crystal, symmetry, case, theory, remark, result, observed
SbTe, Fm-3m, -, SCAN, -, density of states within about 0.2 eV of the Fermi energy 0.599 states/eV per atom; average band velocity magnitude at EF 14.55 10⁵ m/s, -
V₅Al₄, "I4/mmm, #139", "biaxially strained by +1% in the (110) plane, cell otherwise fixed", MACE-MPA-0 (machine-learned potential), -, strain energy Es 2.274 meV/atom; average in-plane stress (tensile positive) 2.510 GPa, -
KLaSn₂O₆, "P4/mmm, #123", -, DFT (r2SCAN), -, me* 0.24 m_e, -
CH3BrClF, Pnma, -, PET-MAD-S 1.6+D3(BJ) (machine-learned potential), without LO-TO splitting, highest optical phonon frequency at Γ 3194 cm^-1, -
Zr3Co3Zn2Hg, Amm2, Amm2 order with 50% unlike pairs, DFT (r2SCAN), -, net magnetization 0.2 μ_B/atom, -
H8As2ClF, F-43m, -, DFT (r2SCAN), -, volume per atom 12 Å³/atom, -
MgCu₂SiSe₄, "Pmn2₁, #31", -, MACE-MPA-0 (machine-learned potential), -, volume per atom 23 Å³/atom, "volume 21.98 Å³/atom (293 K, diffraction)"
indium orthovanadate, "Cmcm, #63", under 10 GPa pressure, HSE06+BSE, -, EB of the lowest-lying direct exciton 1.275 eV; photon energy of the first optically allowed exciton resonance 3.553 eV; refractive index n at 589 nm with electron-hole interaction 2.064, -
AgAu, "Pmma, #51", -, DFT (r2SCAN), -, volume per atom 17 Å³/atom, -
Cu₂InO₄, "I4₁/a, #88", -, TASK, -, spin polarization near the Fermi level 74.96 %; largest local spin magnetic moment μ_spin 0.288 μ_B, -
Ti₅Mn₄Co, "P4/mmm, #123", -, PET-OMat-S (machine-learned potential), -, volume per atom 13 Å³/atom, -
Nb2Sn, P63/mmc, -, BEEF-vdW, doubtful: it includes the strain energy of another functional's geometry, E_form 0.0 eV/atom, -
YPtPO, "P4/nmm, #129", in the LaPtPO lattice, LDA (VWN), -, density of states within about 0.2 eV of the Fermi energy 0.338 states/eV per atom, -
VPd₃, "P6₃/mmc, #194", "biaxially strained by +1.5% in the (0001) plane, cell otherwise fixed", DFT-PBEsol, -, average nearest-neighbor distance 2.704 Å; shortest Pd–X distance (X in the first shell) 2.704 Å; maximum first-shell bond length around palladium 2.801 Å, -
PtFeP2, P21/m, on the lattice of RuFeP2, DFT-PBEsol, -, average nearest-neighbor distance 2.236 Å; average Pt-site bond length (12 nearest neighbors) 2.666 Å, -
Cr₃MnSe₈, "R3̄m, #166", -, hybrid DFT (HSE06), -, net magnetization 0.8 μ_B/atom, -